DFT results

According to PET-OMAD-S (machine-learned potential), a V_Cu^{0} center (site 1 of 2) in orthorhombic BaCu3O4 [Cmmm] (32-atom cell, from the pure elements) has an E_f of 0.65 eV.
At the GGA-PBEsol level, the (010) orthorhombic Y2Al2GeSi surface [Amm2] (6.0 Å film) (remark: doubtful) shows a near-Fermi-level density of states (DOS, window half-width ≈ 0.2 eV) of 0.539 states/eV per atom.
According to GGA-PBEsol, tetragonal InGaBi2 [P-4m2] (remark: doubtful) has a near-Fermi-level density of states (DOS, window half-width ≈ 0.2 eV) of 0.244 states/eV per atom.
In experiments on LiNbO3 (R-3), the volume is 11.26 Å³/atom (diffraction). At the WC level, ilmenite-type LiNbO3 shows a volume of 11.1 Å^3/atom.
According to TPSS, monoclinic NaSbO2 [C2/c] (remark: doubtful: it includes the strain energy of another functional's geometry) has a formation enthalpy of -1.56 eV atom⁻¹.
According to PET-MAD-S 1.6 (machine-learned potential), tetragonal Cs2PdI2Br4 [I4/mmm] has a formation enthalpy of -1.25 eV atom⁻¹.
At the PET-OMat-S (machine-learned potential) level, a V_Se^{0} center (site 1 of 2) in trigonal Ti3Se4Te2 [P-3m1] (36-atom cell, from the pure elements) (remark: doubtful: it includes the strain energy of another functional's geometry) shows an E_f of 2.27 eV.
At the PBE+D3(BJ) level, a neutral S vacancy (next to 2 Pd and 1 Pt) in PtPdTe2S2 [Pm] (24-atom cell) shows a near-Fermi-level density of states (DOS, window half-width ≈ 0.4 eV) of 0.376 states/eV per atom.